DFT results

trigonal Cs$_3$Mg$_2$HgCl$_9$ (P-3m1)
functional: r2SCAN+rVV10
distance to the convex hull: 16 meV per atom
E$_{coh}$: 3.29 eV atom⁻¹
crystallographic density D$_x$: 3.99 g/cm^3
ΔE$_f$ with SOC: -2.050 eV atom⁻¹

monoclinic FrBaNbS$_4$ (P2$_1$/m)
functional: r2SCAN+rVV10
hole effective mass along the b axis: 0.69 m₀
valence-band hole effective mass at an angle of 2° to a: 3.0 m₀
hole eff. mass (2° from ab-plane normal): 25 m₀

triclinic Sr$_5$Se$_7$ (P-1)
functional: r2SCAN+rVV10
stiffness matrix element C$_{24}$: 4.0 GPa
stiffness matrix element C$_{25}$: 3.1 GPa
stiffness matrix element C$_{26}$: -3.5 GPa
stiffness matrix element C$_{34}$: -5.0 GPa
stiffness matrix element C$_{35}$: 5.7 GPa
stiffness matrix element C$_{36}$: -6.1 GPa

triclinic Mn$_3$O$_2$F$_4$ (P-1)
functional: r2SCAN+U
onset of opposite-spin states below the top of the valence band: 1.60 eV
onset of opposite-spin states above the bottom of the conduction band: 2.54 eV

triclinic C$_{12}$H$_8$F$_2$N$_2$O$_2$ (P-1)
functional: hybrid DFT (HSE06)
computed band gap: 3.00 eV

CdCr2(P2O7)2 (P-1)
functional: r2SCAN+U shifted to the HSE06 gap
E$_{onset}$ (direct absorption, α = 1/μm): 4.73 eV
computed E$_{onset}$ − E$_g$: 0.44 eV
E$_{onset}$ (direct absorption, α = 10/μm): 6.19 eV
α at 589 nm (direct transitions only): 0.00 per μm
maximum theoretical PV efficiency for a 0.5-micrometer-thick absorber (direct absorption only): 0.0 %

tetragonal CsRb$_3$H$_4$ (I4/mmm)
functional: r2SCAN+rVV10
conduction-band effective mass parallel to the ab plane: 0.50 m₀
effective mass of electrons along the crystallographic c axis: 0.49 m₀

orthorhombic Tb$_3$Ag$_3$Ga$_8$ (Immm)
functional: DFT (r2SCAN)
avg. Im ε$_{inter}$ for λ from 800 to 2500 nm: 38

monoclinic La$_3$IrGa (C2/m)
functional: DFT (r2SCAN)
ρλ along the worst axis: 33.0 ×10⁻¹⁶ Ω m²
transport spin polarization: 1 %

K2Tl2PbCl6 (C2/m)
functional: r2SCAN shifted to the HSE06 gap+SOC
long-wavelength refractive index: 1.88
ε$_∞$: 3.52
refractive index at 589 nm: 1.95
long-wavelength birefringence: 0.048
birefringence value (Δn) at λ = 589 nm: 0.070
Abbe number: 16

hexagonal HfNi$_2$Zn (P6$_3$/mmc)
functional: DFT (r2SCAN)
interband imaginary permittivity ε″ at 3 eV: 11
interband imaginary permittivity ε″ at 5 eV: 8.0

cubic EuAmZrTiO$_6$ (F-43m)
functional: r2SCAN+U
Eu 5d contribution to N(E$_F$) in states per eV per Eu atom: 0.002
Eu 4f contribution to N(E$_F$) in states per eV per Eu atom: 0.73
Am 6d contribution to N(E$_F$) in states per eV per Am atom: 0.002
Am 5f contribution to N(E$_F$) in states per eV per Am atom: 0.37
Zr 4d contribution to N(E$_F$) in states per eV per Zr atom: 0.005
Ti 3d contribution to N(E$_F$) in states per eV per Ti atom: 0.012

orthorhombic MoRhIr$_2$ (Ama2)
functional: DFT (r2SCAN)
density of states at the Fermi energy: 0.63 per eV per atom

tetragonal LaIr$_4$Sn$_6$ (I-42m)
functional: DFT (r2SCAN)
modulus of rigidity (G): 60.6 GPa
Young's modulus: 158 GPa
Poisson ratio: 0.30
crystallographic density D$_x$: 11.2 g/cm^3
B: 133 GPa
A^U: 0.50

trigonal Ba$_3$Y$_2$MoO$_9$ (P-3m1)
functional: r2SCAN shifted to the HSE06 gap
long-wavelength refractive index: 2.10
ε$_∞$: 4.43
refractive index at 589 nm: 2.18
long-wavelength birefringence: 0.004
birefringence value (Δn) at λ = 589 nm: 0.006
Abbe number: 19

cubic Li$_2$CuSn (F-43m)
functional: DFT (r2SCAN)
atomic volume: 15.3 Å³ per atom
measured: volume = 15.49 Å³/atom (diffraction)

CaCoZn (Cm)
functional: DFT (r2SCAN)
3d orbital population per Co atom (occupied states): 8.0
occupied Co 3d band centre relative to E$_F$: -2.15 eV
3d orbital population per Zn atom (occupied states): 10
occupied Zn 3d band centre relative to E$_F$: -7.34 eV

Mg3Pd4Sn2 (P-3m1)
functional: DFT (r2SCAN)
interband imaginary permittivity ε″ at 3 eV: 11
interband imaginary permittivity ε″ at 5 eV: 5.5

monoclinic NaUI$_4$ (C2/m)
functional: hybrid DFT (HSE06)
computed band gap: 1.84 eV

orthorhombic TaNb$_2$Ru$_5$ (Pbam)
functional: DFT (r2SCAN)
5d orbital population per Ta atom (occupied states): 3.7
occupied Ta 5d band centre relative to E$_F$: -3.37 eV
4d orbital population per Nb atom (occupied states): 4.0
occupied Nb 4d band centre relative to E$_F$: -3.19 eV
4d orbital population per Ru atom (occupied states): 7.3
occupied Ru 4d band centre relative to E$_F$: -2.89 eV

monoclinic BiP$_3$O$_9$ (P2$_1$/c)
functional: DFT (r2SCAN)
bulk elastic modulus: 62 GPa

Na2CeCrF8 (P-1)
functional: r2SCAN+U
ΔH$_f$: -3.44 eV atom⁻¹

tetragonal La$_2$Ni$_4$PdSb$_3$ (P-4m2)
functional: DFT (r2SCAN)
absorption cross section per unit volume of a small sphere in water from 400 to 700 nm: 19 μm²/μm³
absorption cross section per unit volume of a small sphere in water from 700 to 1350 nm: 6.5 μm²/μm³

monoclinic C$_9$H$_9$F$_3$N$_2$O$_3$S (P2$_1$)
functional: r2SCAN+SOC
SOC-induced valence-band spin splitting: 1 meV
conduction band spin-splitting energy: 0.00 meV

tetragonal CaY$_2$In (P4/mmm)
functional: DFT (r2SCAN)
shortest Ca–Y bond length: 3.46 Å
shortest Y–In bond length: 3.46 Å

monoclinic VSb(SeO$_3$)$_4$ (P2$_1$/c)
functional: DFT (r2SCAN)
stiffness matrix element C$_{46}$: 0.2 GPa

orthorhombic BaLaGe$_2$ (Cmcm)
functional: DFT (r2SCAN)
ρλ along the worst axis: 86.8 ×10⁻¹⁶ Ω m²

K2SnSi6O15 (P-1)
functional: r2SCAN+SOC
SOC-induced valence-band spin splitting: 0.00 meV
valence-band linear Rashba/Dresselhaus spin-splitting coefficient: 0.00 eV Å
conduction band spin-splitting energy: 0.00 meV
linear spin-splitting coefficient of the conduction band: 0.00 eV Å

monoclinic Rb$_2$HgZn$_3$F$_{12}$ (P2$_1$/m)
functional: DFT (r2SCAN)
size of the spin moment per mercury atom with spin-orbit interaction included: 0.25 Bohr magnetons
size of the spin moment per zinc atom with spin-orbit interaction included: 0.15 Bohr magnetons
net spin magnetic moment including spin–orbit interaction: 1.96 μB per formula unit

BaRh2O4 (Pmmn)
functional: DFT (r2SCAN)
effective electron mass in the b direction: 1.2 m₀
effective mass of electrons along the crystallographic c axis: 1.2 m₀
conduction-band effective mass along a: 1.5 m₀

triclinic YMnGeO$_5$ (P-1)
functional: r2SCAN+U
stiffness matrix element C$_{24}$: 3.2 GPa
stiffness matrix element C$_{25}$: 0.6 GPa
stiffness matrix element C$_{26}$: 0.2 GPa
stiffness matrix element C$_{34}$: -19.8 GPa
stiffness matrix element C$_{35}$: -21.7 GPa
stiffness matrix element C$_{36}$: 0.8 GPa

rhombohedral Sr$_3$InCrO$_6$ (R-3c)
functional: r2SCAN+U
V$_{zz}$ at the Sr nucleus: 4.80 ×10²¹ V/m²
EFG asymmetry (Sr): 0.14
magnitude of the Sr quadrupole coupling constant: 35.4 MHz
max. NQR freq. (Sr): 5.89 MHz
V$_{zz}$ at the In nucleus: -10.4 ×10²¹ V/m²
EFG asymmetry (In): 0.00